Computed values

We ran HSE06 on Ca2Ga2O5 (Ima2) and found that its energy at which optical absorption first reaches 10 per micrometre is 5.521 eV, its reflectivity R(λ = 589 nm) is 8.853 %, its index of refraction at 589 nm is 1.847, its imaginary part of the refractive index at 589 nm is 0.000, its index of refraction at 193 nm is 2.150 and its imaginary part of the refractive index at 193 nm is 0.253.
We ran PBEsol+SOC on Ni8N (Fm-3m) (uniaxial strain ∥ [001]: +0.5%) and found that its density of states within about 0.2 eV of the Fermi energy is 1.387 states/eV per atom, its maximum spin magnetic moment on a single atom is 0.601 Bohr magnetons and its maximum on-site orbital magnetic moment (absolute value) is 0.063 Bohr magnetons.
We ran PBEsol on Al2TeS (P4/mmm) and found that its min. optical phonon freq. at Γ (imag. as negative) is -184.2 1/cm.
When Ge3Si (P2_1/m) (+1% (001) biaxial strain) is calculated with GFN1-xTB (tight binding), the elastic strain energy is 2.046 meV/atom and the avg. in-plane stress (+ = tension) is 1.371 GPa.
We ran evGW0@r²SCAN on Cs2KHS2O8 (C2/m) and found that its calculated E_g is 8.63 eV.
When Ir2CoNiAl4 (P4mm) is calculated with HSE06, the atomic volume is 12.6 Å³/atom.
We ran r²SCAN-L on Rh2Au (P-3m1) and found that its E_f is 0.13 eV per atom.
When Hf3Pt (Pm-3n) is calculated with r2SCAN, the density of states within about 0.2 eV of the Fermi energy is 1.070 states/eV per atom.
When FeNi7B4 (Cmm2) is calculated with r2SCAN, the unit-cell parameter a is 4.197 Å, the length of lattice vector b is 7.058 Å, the unit-cell edge length c is 6.985 Å, the ρ is 8.184 g/cm^3 and the avg. NN distance r_NN is 2.115 Å.
We ran DD-r²SCANH on NaTaO2 (P63/mmc) and found that its calculated lowest direct band-gap energy E_dir is 2.712 eV.
We ran GW (G0W0 from HSE06) on Mg5OSe4 (Immm) and found that its calculated lowest direct band-gap energy E_dir is 3.037 eV.
We ran PBEsol on Heusler MnNi2Sb (Fm-3m) (uniaxial strain ∥ [001]: +2%) and found that its total magnetic moment per atom is 0.97 μ_B/atom. As measured, unstrained MnNi2Sb (L21, Fm-3m) has a saturation moment per atom of 0.88 μB (spontaneous magnetisation at 4.2 or 5 K).
When Ga2CS (I-42d) is calculated with HSEsol, the calculated lowest direct band-gap energy E_dir is 2.397 eV and the hole effective mass m_h* harmonically averaged over directions is 0.347 m_e.
When FeMoS4Cl (P4/nmm) is calculated with rVV10, the unit-cell parameter a is 7.901 Å, the unit-cell edge length c is 5.555 Å, the ρ is 3.022 g/cm^3 and the avg. NN distance r_NN is 2.204 Å.
When Ba2MgBi2 (Cmc21) (-2.4% uniaxial strain along [010]) is calculated with PET-OMat-S (machine-learned potential), the elastic strain energy is 2.241 meV/atom and the applied uniaxial stress (σ > 0 for tension) is -0.724 GPa.
When Ag15P4S16Cl3 (I-43d) is calculated with HSE06, the atomic volume is 22.3 Å³/atom. As measured, Ag15P4S16Cl3 (I-43d) has a volume of 21.49 Å³/atom (diffraction).
When Li2SrSnSe4 (I-42m) is calculated with HSE06, the calculated lowest direct band-gap energy E_dir is 2.647 eV.
When In4Sb3Se (Pmm2) is calculated with PET-OMat-S (machine-learned potential), the atomic volume is 28.7 Å³/atom.
When NaCaLuF6 (P3) is calculated with PET-MAD-S 1.6 (machine-learned potential), the elastic stiffness coefficient c44 is 53.85 GPa, the polycrystalline Poisson's ratio ν (Hill average) is 0.264, the polycrystalline P-wave velocity is 5.241 km/s, the v_t (polycrystal) is 2.970 km/s and the Debye temperature from elastic wave velocities is 432.0 K.
We ran rVV10 on Ti2Ir2Co2CdGa (P-4m2) and found that its density of states within about 0.2 eV of the Fermi energy is 0.439 states/eV per atom.
When fcc Ar (P = 2 GPa) is calculated with LDA, the atomic volume is 25.5 Å³/atom.
We ran HSE12s on Sc2Ni6B (Fm-3m) and found that its calculated E_g is 0.00 eV.
When Mn4GeTe5 (R-3m) is calculated with PBEsol (remark: not the ground state), the elastic stiffness coefficient c13 is 29.19 GPa, the elastic stiffness coefficient c33 is 72.89 GPa, the elastic stiffness coefficient c44 is 42.69 GPa, the maximum spin magnetic moment on a single atom is 4.167 Bohr magnetons, the polycrystalline Poisson's ratio ν (Hill average) is 0.208 and the polycrystalline P-wave velocity is 3.548 km/s.
When Ba3Ag2Bi4 (C2/m) is calculated with PET-MAD-S 1.6 (machine-learned potential), the G_VRH is 14.10 GPa, the aggregate Young's modulus Y (VRH) is 37.21 GPa, the polycrystalline Poisson's ratio ν (Hill average) is 0.319, the polycrystalline P-wave velocity is 2.651 km/s, the v_t (polycrystal) is 1.366 km/s and the Debye temperature from elastic wave velocities is 138.3 K.
We ran HSE06 on Zr3TiO8 (P-43m) (biaxially strained by +2.4% in the (001) plane, cell otherwise fixed) (remark: doubtful: two programs disagree under PBEsol) and found that its electron effective mass m* is 2.55 m_e.
When AgTiTe2 (Cm) is calculated with r2SCAN, the atomic volume is 26.2 Å³/atom.
We ran BLYP on CaYB2S6 (R-3) and found that its atomic volume is 24.1 Å³/atom.
When SrCaPb2Te4 (Imma) is calculated with HSE06, the E_f is -1.15 eV per atom.
When ScSb3Se6 (R-3m) is calculated with r²SCAN+rVV10, the atomic volume is 26.6 Å³/atom.
When BaGe3Te4 (Pm) (+0.75% (100) biaxial strain) is calculated with LDA, the electron effective mass m* is 0.30 m_e.
We ran AM05 on B4SbAsP2 (Pm) ([010]–[001] shear strain: +4.5%) (remark: doubtful: the gap is so narrow that the bands may be inverted) and found that its electron effective mass m* is 0.31 m_e.
When WCu7 (Fm-3m) is calculated with r2SCAN, the density of states within about 0.2 eV of the Fermi energy is 0.959 states/eV per atom, the G_VRH is 57.36 GPa, the aggregate Young's modulus Y (VRH) is 155.3 GPa, the elastic stiffness coefficient c11 is 216.5 GPa, the elastic stiffness coefficient c12 is 156.9 GPa and the elastic stiffness coefficient c44 is 88.78 GPa.